DFT results

| Crystal | Space group | Functional | Result | experiment |
|---|---|---|---|---|
| Au8GaSb2 | #12 | r2SCAN | density of states at the Fermi energy including spin-orbit interaction 0.36 per eV per atom | - |
| CaGa4Mn | #51 | r2SCAN | stiffness coefficient c11 111 GPa; stiffness coefficient c12 47.4 GPa; stiffness coefficient c13 37.2 GPa; stiffness coefficient c22 91.6 GPa; stiffness coefficient c23 23.0 GPa; stiffness coefficient c33 104 GPa | - |
| Ge2PtSe2Te2 | #12 | r2SCAN+rVV10 | [10−1]-direction electron mass 0.071 m_0; electron effective mass along b 0.15 m_0; effective mass mn* for electrons 14° away from [101] 0.23 m_0 | - |
| NpO12Pa3Rb4 | #229 | r2SCAN | minimum Np–O interatomic distance 2.17 angstrom; minimum Pa–O interatomic distance 2.18 angstrom; minimum Rb–O interatomic distance 3.09 angstrom | - |
| Ca4Pd2Rh | #166 | r2SCAN | absorption cross section per particle volume (C_abs/V) for a small sphere immersed in water, 400 to 700 nm 38 μm²/μm³; absorption cross section per particle volume (C_abs/V) for a small sphere immersed in water, 700 to 1350 nm 5.3 μm²/μm³ | - |
| NiVTe2 | Cmce | r2SCAN+rVV10 | abs(m_spin) on V (SOC) 1.72 μ_B | - |
| AsBaNa | #189 | r2SCAN+rVV10 shifted to the HSE06 gap | index of refraction at 589 nm for light polarized perpendicular to the c-axis 3.54; nc(589 nm) 3.24 | - |
| Br3F2HRb6 | #12 | r2SCAN+rVV10 shifted to the HSE06 gap | absorption threshold for vertical transitions at α = 1 μm⁻¹ 5.07 eV; computed absorption onset relative to the band gap 0.23 eV; absorption threshold for vertical transitions at α = 10 μm⁻¹ 5.27 eV; α at 589 nm (direct transitions only) 0.00 per μm; photovoltaic efficiency limit of a 0.5 μm film from direct optical transitions 0.0 % | - |
| BaGa2Pt2 | #70 | r2SCAN | density of states at the Fermi energy including spin-orbit interaction 0.29 per eV per atom | - |
| C24H32N10O10Zn | #2 | r2SCAN+rVV10 | minimum O–H interatomic distance 0.97 angstrom; minimum N–H interatomic distance 1.04 angstrom; minimum C–H interatomic distance 1.07 angstrom; minimum C–O interatomic distance 1.26 angstrom; minimum C–N interatomic distance 1.33 angstrom; distance between nearest carbon atoms 1.37 angstrom | - |
| B3Co7Sm2 | #191 | r2SCAN | volume 11.8 Å³ per atom | volume = 12.03 Å³/atom (diffraction) |
| Hg2PaBr5 | I4/mmm | r2SCAN+rVV10 | free-carrier plasma frequency 1.88 eV; Fermi velocity vF (rms) 2.04 ×10⁵ m/s; interconnect figure of merit ρλ 83.8 ×10⁻¹⁶ Ω m²; ωp,min 0.28 eV; Drude plasma energy (maximum over directions) 3.22 eV; best-axis ρλ 30.0 ×10⁻¹⁶ Ω m² | - |
| AgLi2S4Sb | #82 | r2SCAN | E_form -0.72 eV atom⁻¹ | - |
| CSn3Y5 | #193 | r2SCAN | 4d-projected electron count per Y site in the occupied bands 2.0; 5s-projected electron count per Sn site in the occupied bands 1.4; normalized first moment of the occupied Sn 5s projected density of states about EF -7.25 eV; 5p-projected electron count per Sn site in the occupied bands 3.2; normalized first moment of the occupied Sn 5p projected density of states about EF -1.89 eV; 2p-projected electron count per C site in the occupied bands 3.3 | - |
| Au2MgMn | #123 | r2SCAN | E_form -0.48 eV atom⁻¹ | - |
| C4Mg2Na6O16S | #203 | r2SCAN | E_form -2.02 eV atom⁻¹ | - |